First-principles data

Calculations on Si-site W in wurtz-stannite MgCu2SiSe4 (with 12.5% tungsten) with DD-r²SCANH yield a computed widest gap near the Fermi level of 1.944 eV, a computed gap between filled and empty levels of 1.944 eV, a net spin moment of the cell of 2 μB and a largest spin moment on one atom of 1.306 μB. With DFT (r2SCAN), we obtain for Sc substituting for W in a sheet of WSe2 (14.3% Sc) (remark: doubtful: the moment doesn't fit the electron count, so bands are partly filled on this k-mesh) a computed widest gap near the Fermi level of 0.860 eV and a computed gap between filled and empty levels of 0.000 eV. Calculations on Mn substituting for Ga (site 1 of 3) in Ga7Te10 (R32) (1 in 14) with HSE06+SOC (remark: doubtful: the moment doesn't fit the electron count, so bands are partly filled on this k-mesh) yield a computed widest gap near the Fermi level of 1.086 eV, a net spin moment of the cell of 5.675 μB, a largest spin moment on one atom of 4.464 μB and a largest orbital moment on one atom, in size of 0.014 μB. With HISS, we obtain for O-site P (5-fold site) in Sr2ZrO4 (Pbam, orthorhombic) (sublattice concentration 1/16) a computed widest gap near the Fermi level of 2.122 eV, a computed gap between filled and empty levels of 2.122 eV, a net spin moment of the cell of 1 μB and a largest spin moment on one atom of 0.571 μB. Calculations on vanadium-site Y in tetragonal zircon bismuth orthovanadate (I41/amd, tetragonal) (sublattice concentration 1/6) with DD-PBE0 yield a computed widest gap near the Fermi level of 2.436 eV and a computed gap between filled and empty levels of 0.000 eV. With hybrid DFT (HSE06), we obtain for GaAl3PAs3 (P3m1) a computed widest gap near the Fermi level of 2.095 eV and a computed gap between filled and empty levels of 2.095 eV. Calculations on a neutral H interstitial in In2GaAl3As6 (P31m, trigonal) (36-atom supercell) with DFT-PBEsol yield a computed widest gap near the Fermi level of 0.709 eV and a computed gap between filled and empty levels of 0.000 eV. With DFT (r2SCAN), we obtain for Hf-site Co in tetragonal hafnium dioxide (with 12.5% cobalt) a computed widest gap near the Fermi level of 2.556 eV and a computed gap between filled and empty levels of 1.000 eV. When undoped HfO2 (phase not stated) is measured, the band gap is 5.8 eV (approximate). Calculations on Sb substituting for Se in Mg2ZnSSe2 (Cmc21) (1 in 16) with hybrid DFT (HSE06) yield a computed widest gap near the Fermi level of 1.494 eV, a computed gap between filled and empty levels of 1.172 eV, a net spin moment of the cell of 1 μB and a largest spin moment on one atom of 0.302 μB. Calculations on Mg-site Sc (site 2 of 2) in clinopyroxene magnesium metagermanate (sublattice concentration 1/8) with DFT (LDA) yield a computed widest gap near the Fermi level of 2.553 eV and a computed gap between filled and empty levels of 0.000 eV. In experiments on undoped MgGeO3 (Pbca), the optical gap is 5.68 eV (polycrystal, 295 K, diffuse reflectance). Calculations on NaSr2InBr6 (R3) with DFT (r2SCAN) yield a computed widest gap near the Fermi level of 3.725 eV and a computed gap between filled and empty levels of 3.725 eV. Calculations on Sc-site Hf in Sr2ScBiO6 (P21/c, monoclinic) (sublattice concentration 1/4) with DFT (r2SCAN) yield a computed widest gap near the Fermi level of 1.923 eV and a computed gap between filled and empty levels of 0.000 eV. With hybrid DFT (HSE06), we obtain for N-site C in Al3NP2 (Imm2, orthorhombic) (sublattice concentration 1/9) a computed widest gap near the Fermi level of 0.904 eV and a computed gap between filled and empty levels of 0.000 eV. With DFT (LDA), we obtain for InPS2Se2 (P1, triclinic) a computed widest gap near the Fermi level of 1.816 eV and a computed gap between filled and empty levels of 1.816 eV. Calculations on Cd-site Al (site 1 of 2) in CdTiO3 (cadmium titanium oxide) (Pmc21, orthorhombic) (sublattice concentration 1/8) with hybrid DFT (HSE06) yield a computed widest gap near the Fermi level of 3.514 eV and a computed gap between filled and empty levels of 0.000 eV. As measured, undoped CdTiO3 (Pnma) has a band gap of 2.8 eV (powder, diffuse reflectance). Calculations on Ta-site Cd in trirutile zinc tantalate (sublattice concentration 1/8) with hybrid DFT (HSE06) yield a computed widest gap near the Fermi level of 2.811 eV, a computed gap between filled and empty levels of 0.000 eV, a net spin moment of the cell of 3 μB and a largest spin moment on one atom of 0.368 μB. Measurements on undoped ZnTa2O6 (Pbcn) find a band gap of 4.36 eV.